{"compound": "face-centered cubic aluminum", "method": "GGA-PBE", "Drude plasma energy (mean over directions) [eV]": 12.41, "resistivity times mean free path, ρλ (mean over directions) [10⁻¹⁶ Ω m²]": 5.056, "experiment": "plasma energy 14.8 eV, product of resistivity and mean free path 7.6 10⁻¹⁶ Ω m² (single crystal, by Fuchs' model, residual resistivity against thickness)"}
{"compound": "silicon dioxide", "space_group": "P6322", "system": "Ge substitutional on Si (Ge_{Si}), site fraction 1/12", "method": "PBE0@PBE", "calculated widest gap near the Fermi level [eV]": 7.800, "calculated gap between filled and empty levels [eV]": 7.800, "experiment": "undoped SiO2 (phase not stated): band gap 9.0 eV (300 K)"}